Computed values

We ran HSE06 on the neutral P vacancy (V(P)) in orthorhombic LaPSe (Pnma, orthorhombic) (simulation box of 24 atoms) and found that its calculated widest gap in the density of states around EF is 0.351 eV, its calculated energy separation between the highest filled and lowest empty states is 0.351 eV, its total spin moment per cell is 1 Bohr magnetons and its largest local spin magnetic moment μ_spin is 0.116 Bohr magnetons.
When rhombohedral PtPbBi6I12 (R-3, rhombohedral) is calculated with HSE06+D3(BJ), the calculated widest gap in the density of states around EF is 1.778 eV and the calculated energy separation between the highest filled and lowest empty states is 1.778 eV.
In experiments on GaS (3-layer polytype, R-3m), the band gap is 2.55 eV (film, room-temperature photoluminescence). When Sc incorporated on the Ga sublattice (Sc(Ga)) in rhombohedral gallium(II) sulfide (GaS) (R-3m, rhombohedral) (substitution level 1/14) is calculated with LDA, the calculated widest gap in the density of states around EF is 0.964 eV and the calculated energy separation between the highest filled and lowest empty states is 0.964 eV.
When the neutral Se vacancy (V(Se)) (site 2 of 2) in rhombohedral RbCrSe2 (R3m, rhombohedral) (simulation box of 28 atoms) is calculated with HSE06 (remark: doubtful), the calculated widest gap in the density of states around EF is 0.799 eV.
When monoclinic IrAsTe (P21/c, monoclinic) is calculated with EV93, the calculated widest gap in the density of states around EF is 0.218 eV and the calculated energy separation between the highest filled and lowest empty states is 0.218 eV.
We ran HSEsol on monoclinic Sr6Sn2O (P21/c, monoclinic) (remark: doubtful) and found that its calculated widest gap in the density of states around EF is 0.473 eV and its calculated energy separation between the highest filled and lowest empty states is 0.473 eV.
When the neutral Zn vacancy (V(Zn)) (site 1 of 3) in monoclinic CdZn3S3Te (Cm, monoclinic) (simulation box of 32 atoms) is calculated with HSE06, the calculated widest gap in the density of states around EF is 1.595 eV and the calculated energy separation between the highest filled and lowest empty states is 0.000 eV.
We ran PBEsol on Zn incorporated on the Li sublattice (Zn(Li)) in rhombohedral LiLuC2O6 (R-3, rhombohedral) (substitution level 1/4) and found that its calculated widest gap in the density of states around EF is 4.222 eV and its calculated energy separation between the highest filled and lowest empty states is 0.000 eV.
We ran DD-r2SCANH on rhombohedral BSiPN4 (R3, rhombohedral) and found that its calculated widest gap in the density of states around EF is 7.061 eV and its calculated energy separation between the highest filled and lowest empty states is 7.061 eV.
We ran evGW@r2SCAN on As substituting for N in YTiNO2 (I212121) (1 in 8) and found that its calculated widest gap in the density of states around EF is 2.320 eV and its calculated energy separation between the highest filled and lowest empty states is 2.320 eV.
When the neutral Zn vacancy (V(Zn)) (site 6 of 6) in trigonal Zn6S3Se2Te (P3m1, trigonal) (simulation box of 36 atoms) is calculated with LAK, the calculated widest gap in the density of states around EF is 1.924 eV and the calculated energy separation between the highest filled and lowest empty states is 0.000 eV.
When trigonal In2AlPSb2 (P3m1, trigonal) is calculated with HISS, the calculated widest gap in the density of states around EF is 0.481 eV and the calculated energy separation between the highest filled and lowest empty states is 0.481 eV.